Calculations on Au2CuSb in P4/mmm with RPA@r²SCAN yield an E_f of 0.1 eV atom⁻¹.
With PET-OMat-S (machine-learned potential), we obtain for cesium titanium selenide (CsTiSe2) in C2/c an E_f of -1.2 eV atom⁻¹.
With hybrid DFT (HSE06), we obtain for ordered Ta0.5Nb1.5PtSi2 in Cm an E_f of -0.8 eV atom⁻¹.
With DFT-PBEsol, we obtain for tantalum vanadium carbide (TaV5C4) in P4/m an E_f of -0.3 eV atom⁻¹.
Calculations on NbWS2Se2 in P-3m1 with rVV10 yield an E_f of -0.8 eV atom⁻¹.
Calculations on NbAs2 in C2/m with MS2 (remark: doubtful: it includes the strain energy of another functional's geometry) yield an E_f of -0.6 eV atom⁻¹.
With optB88-vdW, we obtain for Tl2Ga2SeTe3 in Fmm2 (remark: doubtful: it includes the strain energy of another functional's geometry) an E_f of -0.4 eV atom⁻¹.
Calculations on Fe6CdSi in R-3m with DFT-PBEsol yield an E_f of 0.0 eV atom⁻¹.
With SevenNet-l3i5 (machine-learned potential), we obtain for Co6NiTa2Si2 in P3m1 an E_f of -0.3 eV atom⁻¹.
Calculations on SiI3At in Pmn21 with r²SCAN+D3(BJ) yield an E_f of -0.6 eV atom⁻¹.
With DFT-PBEsol, we obtain for lanthanum palladium phosphide (LaPd2P) in Cmmm an E_f of -1.0 eV atom⁻¹.
Calculations on PdCdCu3 in C2/c with r²SCAN+rVV10 yield an E_f of -0.1 eV atom⁻¹.
With hybrid DFT (HSE06), we obtain for RuAl4Ni5 in P3m1 (remark: doubtful: it includes the strain energy of another functional's geometry) an E_f of -0.1 eV atom⁻¹.
With hybrid DFT (HSE06), we obtain for intermetallic Co3Ni3Pd2 in Pmmm (remark: doubtful: it includes the strain energy of another functional's geometry) an E_f of -0.2 eV atom⁻¹.
With DFT-PBEsol, we obtain for ordered Mg0.875Zn0.125O in R-3m an E_f of -2.6 eV atom⁻¹.
Calculations on CsCl-type PdIn with MS2 (remark: doubtful: it includes the strain energy of another functional's geometry) yield an E_f of -0.6 eV atom⁻¹. Experiment gives PdIn (Pm-3m) a formation enthalpy of -122.8 kJ/mol, or -0.6364 eV/atom (powder, 320 K, liquid-tin solution calorimetry).
Calculations on orthorhombic yttrium nickelate perovskite with DFT-PBEsol yield an E_f of -2.3 eV atom⁻¹.
Calculations on TiNb3S4Se4 in P3m1 with optB88-vdW (remark: doubtful: it includes the strain energy of another functional's geometry) yield an E_f of -1.1 eV atom⁻¹.
With DFT (r2SCAN), we obtain for intermetallic HfPdCu in I4mm an E_f of -0.5 eV atom⁻¹.
Calculations on BaIrGa2 in P63/mmc with SevenNet-0 (machine-learned potential) yield an E_f of -0.5 eV atom⁻¹.
Calculations on intermetallic Mg2Y3Sn in P-3m1 with PET-OMat-S (machine-learned potential) yield an E_f of -0.3 eV atom⁻¹.
With PET-MAD-S 1.6+D3(BJ) (machine-learned potential), we obtain for BiSb3As4S4 in Cm an E_f of -0.1 eV atom⁻¹.
Calculations on calcium gallium telluride (CaGa2Te4) in Cccm with DFT (r2SCAN) yield an E_f of -0.8 eV atom⁻¹.
With hybrid DFT (HSE06), we obtain for intermetallic Mn3Pd5 in P2/m (remark: doubtful: it includes the strain energy of another functional's geometry) an E_f of -0.6 eV atom⁻¹.